Computed values

## cubic CoPt (space group Pm-3m, no. 221), at p = 4 GPa
PBEsol results
cell volume per atom: 13 Å³/atom
observed: CoPt (P4/mmm) at ambient pressure: volume 13.34 Å³/atom (diffraction)